YB4 (P4/mbm): calculated and measured properties

### Formation energy
| source | value | notes |
|---|---|---|
| experiment | -261.7 kJ/mol, or -0.5425 eV/atom | formation enthalpy, UB4 type, 298 K, reaction calorimetry with Pt |
| PBE0 | -0.634 eV/atom | calculated |
| vdW-DF3-opt2 | -0.628 eV/atom | calculated |
| BLYP | -0.586 eV/atom | calculated |
| PBE | -0.601 eV/atom | calculated |
| HSE06 | -0.639 eV/atom | calculated |
| PBEsol | -0.625 eV/atom | calculated |
| the RPA on formation and cohesion (on r²SCAN's orbitals) | -0.63 eV/atom | calculated |
| r²SCAN | -0.66 eV/atom | calculated |
| MS2 | -0.611 eV/atom | calculated |
| RPBE | -0.585 eV/atom | calculated |
| LAK | -0.609 eV/atom | calculated |
| LDA | -0.639 eV/atom | calculated |
| SCAN | -0.636 eV/atom | calculated |
| MACE-MPA-0 (a learned potential that was trained on PBE), at its own relaxed structure and not DFT's | -0.601 eV/atom | calculated |

### Lattice constant c
| source | value | notes |
|---|---|---|
| experiment | 4.018 Å | UB4 type, single crystal, 298 K |
| HSE06+D3 | 3.967 Å | calculated |
| SCAN | 4.015 Å | calculated |
| RPBE | 4.049 Å | calculated |
| PBE | 4.021 Å | calculated |
| r²SCAN | 4.018 Å | calculated |
| PBEsol | 3.99 Å | calculated |
| LAK | 4.035 Å | calculated |
| MS2 | 4.012 Å | calculated |
| LDA | 3.96 Å | calculated |
| PBE0 | 4.008 Å | calculated |
| revPBE | 4.042 Å | calculated |
| HSE06 | 4 Å | calculated |
| revTPSS | 3.998 Å | calculated |
| r²SCAN+D3 | 4.002 Å | calculated |

### Thermal expansion at 300 K
| source | value | notes |
|---|---|---|
| experiment | 7.68 10⁻⁶/K | ceramic, 293 to 1273 K, quasi-isotropic mean, pressed and sintered |
| r²SCAN, quasi-harmonic to first order | 5.5 10⁻⁶/K | calculated |
| PBEsol | 5.7 10⁻⁶/K | calculated |
| PBEsol, quasi-harmonic to first order | 5.6 10⁻⁶/K | calculated |
| r²SCAN | 5.6 10⁻⁶/K | calculated |

### Lattice thermal conductivity at 300 K
| source | value | notes |
|---|---|---|
| experiment | 29 W/(m K) | thermal conductivity, ceramic, 300 K |
| experiment | 29.2 W/(m K) | thermal conductivity, 300 K |
| experiment | 29.16 W/(m K) | thermal conductivity, ceramic, 298 K, pressed and sintered, 22-30% porosity, converted to zero porosity, steady-state method |
| r²SCAN | 42 W/(m K) | calculated |

### Volume
| source | value | notes |
|---|---|---|
| experiment | 10.16 Å³/atom | diffraction |
| PET-OMat-S (machine-learned potential) | 10.14 Å³/atom | calculated |
| r²SCAN | 10.13 Å³/atom | calculated |
| PBE+D3 | 9.9 Å³/atom | calculated |
| PBEsol | 9.953 Å³/atom | calculated |
| PBE0 | 10.04 Å³/atom | calculated |
| BLYP | 10.37 Å³/atom | calculated |
| PET-OMat (a learned potential that was trained on PBE), at its own relaxed structure and not DFT's | 10.14 Å³/atom | calculated |
| LAK | 10.24 Å³/atom | calculated |
| revPBE+D3 | 9.83 Å³/atom | calculated |
| PBE | 10.14 Å³/atom | calculated |
| optB86b-vdW | 10.1 Å³/atom | calculated |
| HSE06 | 10.04 Å³/atom | calculated |
| PET-OMATPES (a learned potential that was trained on r²SCAN), at its own relaxed structure and not DFT's | 10.16 Å³/atom | calculated |
| LDA | 9.751 Å³/atom | calculated |

### Young's modulus
| source | value | notes |
|---|---|---|
| experiment | 350 GPa | - |
| r²SCAN | 352 GPa | calculated |
| PBE | 333 GPa | calculated |
| r²SCAN+rVV10 | 355 GPa | calculated |

### Bulk modulus
| source | value | notes |
|---|---|---|
| experiment | 185 GPa | powder, high-pressure X-ray diffraction |
| PBE | 178 GPa | calculated |
| r²SCAN | 184 GPa | calculated |
| r²SCAN+rVV10 | 185 GPa | calculated |

### Density
| source | value | notes |
|---|---|---|
| experiment | 4.36 g/cm³ | tetragonal, theoretical density |
| experiment | 4.29 g/cm³ | UB4 type, single crystal, grown in Al flux |
| r²SCAN+rVV10 | 4.35 g/cm³ | calculated |
| revTPSS | 4.39 g/cm³ | calculated |
| r²SCAN | 4.33 g/cm³ | calculated |
| PBE | 4.33 g/cm³ | calculated |
| LDA | 4.501 g/cm³ | calculated |

### Resistivity at 300 K
| source | value | notes |
|---|---|---|
| experiment | 28.5 μΩ cm | - |
| r²SCAN | 18.03 μΩ cm | calculated |